DFT results

- FeV2O4 in Fd-3m: optB88-vdW μ_spin(Fe) 3.09 μB, μ_spin(V) 1.48 μB; vs experimental value: ordered moment = 0.85 μB (spinel, for V)